First-principles data

Task: estimate the DFT-HSE06 result for Cs3MoN3 (C2/m).
Answer: calculated band gap 2.2 eV

Task: estimate the DFT-r2SCAN result for AgOsO3 (Fd-3m).
Answer: calculated band gap 0.0 eV

Q: What does DFT-HSE06 give for RbAc2CuTeS3 (Cmcm)?
A: The calculated band gap is 2.5 eV.

Q: What does DFT-HSE06 give for K2Lu2HfO6 (C2/m)?
A: The calculated band gap is 5.8 eV.

Q: What does DFT-HSE06 give for Cs2TiGe3O9 (R32)?
A: The calculated band gap is 5.2 eV.

Task: estimate the DFT-r2SCAN result for SrCaTi2O6 (R3).
Answer: calculated band gap 2.9 eV

Task: estimate the DFT-r2SCAN result for K6CdTe4 (P6_3mc).
Answer: calculated band gap 2.1 eV
Experimentally, K6CdTe4 (P63mc) has a band gap of 2.51 eV (powder, optical).

Q: What does an optimally tuned hybrid with spin-orbit coupling give for K3Au3As2 (R-3m)?
A: The calculated band gap is 1.2 eV.

Q: What does DFT-HSE06 give for AlIrS (P2_13)?
A: The calculated band gap is 0.0 eV.

Q: What does DFT-HSE06 give for berlinite (AlPO4) (P3121)?
A: The calculated band gap is 7.7 eV.
In experiments on AlPO4 (phase not stated), the optical gap is 8.1 eV.

Task: estimate the DFT-r2SCAN result for C15 NbBe2.
Answer: calculated band gap 0.0 eV
In the lab, NbBe2 (Fd-3m) shows a band gap of 0 eV (cubic, a metal, no gap).

Task: estimate the DD-RSH-CAM with spin-orbit coupling result for InGaTeO6 (P312).
Answer: calculated band gap 4.9 eV